Computed values

## CoTe2, two-dimensional structure, bilayer, 180° twist, Te on top of Te
PW91 results
work function: 4.83 eV

## ordered MgS0.5Te0.5 (space group R3m, No. 160)
SevenNet-0 (machine-learned potential) results
formation energy: -1.10 eV per atom

## CoIrSi2 (space group Pmc21, No. 26)
DFT-r2SCAN results
remark: doubtful: it includes the strain energy of another functional's geometry
formation energy: -0.58 eV per atom

## NiPtCo (space group P3m1, No. 156)
PET-OMat-S (machine-learned potential) results
volume: 12.8 Å³ per atom

## InGaTe2, sheet, two layers, parallel, Te over Ga
r2SCAN+D4 results
remark: doubtful
ionization energy: 5.12 eV

## PdAg (space group Pmmm, No. 47), 3/3 SL
DFT-PBE results
mean distance from Pd to its 12 nearest neighbours: 2.836 Å

## Si4C2SnGe (space group Pm, No. 6), 1/1 SL
DFT-PBE results
volume: 17.0 Å³ per atom

## Zr3O (space group P6322)
RPBE results
density of states within about 0.4 eV of the Fermi level: 0.680 states/eV per atom

## MoS2, two-dimensional structure, 2L, θ = 180°, S-over-hollow registry
DFT-HSE06 results
electron affinity: 4.05 eV

## chalcopyrite InAgTe2
HSE06@PBE results
calculated band gap: 0.86 eV
lab value: band gap 1.0 eV

## zincblende InSb
DFT-PBE results
remark: doubtful
Vickers hardness (empirical estimate): 2.809 GPa
longitudinal speed of sound in a polycrystal: 3.381 km/s
transverse speed of sound in a polycrystal: 1.860 km/s
elastic Debye temperature: 186.0 K
lab value: Knoop hardness 2.16 GPa, longitudinal speed of sound 3.59 km/s (293 K), transverse speed of sound 1.91 km/s (293 K), Debye temperature 207 K

## ZrS2, two-dimensional structure
optB88-vdW results
calculated band gap: 1.19 eV